We ran r²SCAN on europium cadmium antimonide (EuCd2Sb2) (space group P-3m1) (at 6 GPa) and found that its magnetic moment is 1.40 μB per atom. In the lab, EuCd2Sb2 (trigonal layered, CaAl2Si2 type, P-3m1) at ambient pressure shows a saturation moment per atom of 1.39 μB (single crystal, 1.8 K, SQUID magnetization).
We ran GGA-PBE on iron cobalt boride (FeCoB) (space group Pbcm) (+1.5% uniaxial strain along [001], other dimensions held) and found that its magnetic moment is 1.02 μB per atom.
We ran LDA on lead manganese selenide (PbMnSe2) (space group I41/amd) and found that its magnetic moment is 0.00 μB per atom.
When intermetallic NiPd (space group R-3m) is calculated with GGA-PBEsol, the magnetic moment is 0.51 μB per atom.
When NbReS2Se2 (space group P-6m2) is calculated with rev-vdW-DF2, the magnetic moment is 0.05 μB per atom.
When intermetallic Rh2CoNiAl4 (space group P4/mmm) is calculated with GGA-PBEsol, the magnetic moment is 0.02 μB per atom.
When KFeSe2 (space group C2/c) is calculated with LDA, the magnetic moment is 0.00 μB per atom.
When intermetallic NbCo2Pt (space group P4/mmm) (on the lattice of NbCo2Ni) is calculated with GGA-PBEsol, the magnetic moment is 0.14 μB per atom.
When Ni4Zn (space group R-3m) (-1.6% uniaxial strain along [0001]) is calculated with GGA-PBE (remark: doubtful), the magnetic moment is 0.33 μB per atom.
We ran GGA-PBE on CrFeAs (space group P-62m) (remark: not the ground state) and found that its magnetic moment is 0.69 μB per atom.
We ran PBE+U on gadolinium ruthenate (space group I41/amd) and found that its magnetic moment is 0.00 μB per atom.
When nickel orthotellurate (space group R3) (-3% biaxial strain in the (0001) plane, other dimensions held) is calculated with GGA-PBEsol, the magnetic moment is 0.20 μB per atom.
When BeCu3O4 (space group P3m1) is calculated with PBE+U, the magnetic moment is 0.00 μB per atom.
We ran GGA-PBE on vanadium iron silicide (V3Fe2Si3) (space group Cmcm) and found that its magnetic moment is 0.00 μB per atom.
When Re2SSe2Te (space group P3m1) is calculated with MS2, the magnetic moment is 0.08 μB per atom.
We ran r²SCAN on intermetallic CrFePtNi (space group Pmm2) (+1.5% biaxial strain in the (100) plane, other dimensions held) and found that its magnetic moment is 0.03 μB per atom.
We ran TPSS on AsCrILi (space group P3m1) and found that its magnetic moment is 0.75 μB per atom.
We ran GGA-PBE on sodium cobalt oxide (space group Pmmn) (-1% uniaxial strain along [001]) and found that its magnetic moment is 0.50 μB per atom.
We ran r²SCAN on barium lutetium vanadium oxide (BaLu2V2O7) (space group Imm2) and found that its magnetic moment is 0.33 μB per atom.
When B2 iron rhodium (space group Pm-3m) (-4.5% biaxial strain in the (001) plane) is calculated with r²SCAN, the magnetic moment is 2.17 μB per atom. As measured, unstrained FeRh (CsCl-type, Pm-3m) has a saturation moment per atom of 1.85 μB (polycrystal, 52.0 at.% Rh; high-temperature ferromagnetic phase, extrapolated to 0 K, magnetization).
When chromium iron boride (CrFeB) (space group Fmmm) is calculated with GGA-PBE, the magnetic moment is 0.00 μB per atom.
We ran HSE on AlBa4FeNb2O12 (space group Amm2) (+4.5% uniaxial strain along [010], other dimensions held) and found that its magnetic moment is 0.25 μB per atom.
When D03 Fe3Ga (space group Fm-3m) is calculated with LDA, the magnetic moment is 1.59 μB per atom.
When FeCo2Pt (space group Pmmm) is calculated with r²SCAN, the magnetic moment is 1.74 μB per atom.